Simulation summary

At the DFT-PBEsol level, YAuSi (Cmc21, No. 36) shows a cell volume per atom of 19.9 A^3/atom. Experimentally, YAuSi (P63mc) has a volume of 20.03 Å³/atom (diffraction).
At the DD-RSH-CAM level, a tin atom occupying a lead lattice site (site 4 of 4) in Pb8S7Se (Cmmm, No. 65) (Sn doping level: 6.25%) shows a calculated max. energy gap near E_F of 0.441 eV and a calculated energy separation between the highest filled and lowest empty states of 0.441 eV.
According to r²SCAN+SOC, Ag6Au2Al (Immm, No. 71) has a near-Fermi-level density of states (DOS, window half-width ≈ 0.4 eV) of 0.267 states/eV per atom and an E_mix (ref. Ag8Al and Au8Al, both I4/mmm) of -40.55 meV per atom.
According to optPBE-vdW, HfPt8 (C2/m) has a near-Fermi-level density of states (DOS, window half-width ≈ 0.4 eV) of 0.834 states/eV per atom.
According to N12, neutral vanadium on the niobium site in VTa3NbC5 (R3m, No. 160) (supercell size: 40 atoms, reference: pure elements) (remark: doubtful: it includes the strain energy of another functional's geometry) has a defect formation enthalpy ΔH_f of 0.90 eV.
At the DFT-PBEsol level, BaSrCdHg3 (R3m, No. 160) shows an E_form of -0.42 eV/atom.
According to r²SCAN+rVV10, a Ni5Ga2Sb(100) slab (I4/mmm, No. 139) (slab thickness = 9.3 Å) has a calculated VBM–CBM gap of 0.00 eV.
At the OFR2 level, neutral aluminum on the silver site in NiAgCu4Al2 (R3m, No. 160) (calculated in a cell of 32 atoms) shows a near-Fermi-level density of states (DOS, window half-width ≈ 0.4 eV) of 0.314 states/eV per atom.